First-principles data

InAlPAs (Pmm2, #25)
functional: SevenNet-l3i5 (machine-learned potential)
ΔHf: -0.40 eV per atom

Hg3Se2Te (P-3m1, #164)
functional: PBE
remark: doubtful
density of electronic states g(E) within roughly 0.2 eV on either side of the Fermi level: 0.497 states/eV per atom

zinc-blende CdSe (F-43m, #216)
functional: PBE+D3(BJ)
bulk modulus B: 51 GPa
lab value: CdSe (wurtzite, P63mc): bulk modulus = 53 GPa

GaP
functional: LDA
Hill-averaged shear modulus GH: 56.39 GPa
Hill Young's modulus EH: 139.9 GPa
elastic stiffness constant C11: 142.8 GPa
elastic stiffness constant C12: 63.49 GPa
elastic stiffness constant C44: 71.38 GPa
lab value: shear modulus = 58 GPa (zincblende, isotropic polycrystal average), Young's modulus = 142.9 GPa (zincblende, isotropic polycrystal average), C11 = 141.2 GPa (zincblende, single crystal, 300 K, n-type, 1-8e16 cm-3), C12 = 62 GPa (cubic), C44 = 70.33 GPa (single crystal, 300 K)

fluorite-type NiSi2, +1.5% isotropic strain within the (001) plane
functional: SCAN
calculated band gap Eg: 0.00 eV

SnMgO2 (P4mm, #99)
functional: LDA
cell volume per atom: 16.6 Å^3/atom

CdSnO3 (C2/m, #12)
functional: PBEsol
electron effective mass: 0.17 mₑ

cubic perovskite SrRuO3
functional: RPBE
remark: not the ground state
calculated band gap Eg: 0.00 eV
lab value: SrRuO3 (phase not stated): band gap = 0 eV (metallic, no gap)